Computed values

Ga6N5P (P3m1), +3% biaxial strain in the (0001) plane by PET-MAD-S 1.6 (machine-learned potential) → energy relative to the unstrained structure 21.66 meV per atom, average in-plane stress (tensile positive) 8.712 GPa
TiSi3O8 (Cmmm) by LAK → calculated Eg (direct) 2.456 eV
hexagonal La2 Mo1 N2 O2 (P-6m2) by MACE-MPA-0 (machine-learned potential) (remark: without LO-TO splitting) → highest Γ-point phonon frequency 490 cm⁻¹
NiN2O6 (Pa-3) by SevenNet-l3i5 (machine-learned potential) → mean atomic volume 11.9 Å³ per atom; vs lab value: volume = 10.85 Å³/atom (diffraction)
rhombohedral Al3 Ga3 O12 W1 (R3), at a pressure of 9 GPa by LDA → calculated Eg (direct) 3.220 eV
trigonal Hf1 S2 Se2 Sn1 (P3m1) by r2SCAN+D3(BJ) → calculated Eg (direct) 1.643 eV
monoclinic Al2 Ga1 N4 Sc1 (Cm) by PW91 → reciprocal of the direction-averaged inverse hole effective mass 2.206 m₀
trigonal Al2 In2 N3 Sb1 (P3m1), at a pressure of 0.5 GPa by r2SCAN+D3(BJ) → mean atomic volume 16.3 Å³ per atom